Simulation summary

BaFe2PbO6 (P4/mmm) | DFT-PBEsol | density: 7.981 g/cm³ | mean distance to the nearest neighbour: 2.081 Å | lattice constant a: 3.861 Å | lattice constant c: 7.708 Å | mean distance from the Pb site to its 12 nearest neighbours: 2.708 Å
alpha-GeTe (R3m) | DFT-PBE | shear modulus (Hill average): 23.98 GPa | Young's modulus (Hill average): 57.94 GPa | elastic constant C11: 88.40 GPa | elastic constant C12: 17.92 GPa | elastic constant C13: 18.63 GPa; vs expt.: shear modulus = 23.4 GPa (ultrasonic pulse-echo time of flight), Young's modulus = 50.9 GPa (resonant ultrasound spectroscopy at room temperature)
orthorhombic Sb<sub>2</sub>O<sub>3</sub> (No. 56) | DFT-PBEsol | calculated smallest direct gap: 1.956 eV; vs expt.: band gap = 3.32 eV (powder, UV-Vis diffuse reflectance)
Hf<sub>3</sub>SnO<sub>8</sub> (No. 25) | DFT-PBE | calculated smallest direct gap: 3.055 eV
Sc<sub>2</sub>PBr<sub>2</sub>Cl (No. 47) | DFT-PBE | longest distance from Cl to its first shell of neighbours: 2.590 Å
C (No. 227) | DFT-PBE (remark: without LO-TO splitting) | highest zone-center phonon: 1301 cm⁻¹; vs expt.: highest zone-centre phonon = 1331 cm⁻¹ (diamond, Raman)
half-Heusler TiPtGe | DFT-PBEsol | bulk modulus: 168 GPa
2H-SiC (P63mc), +1% biaxial strain in the (11-20) plane | MACE-MPA-0 (machine-learned potential) | energy relative to the unstrained cell: 3.453 meV/atom | mean in-plane stress, positive in tension: 5.144 GPa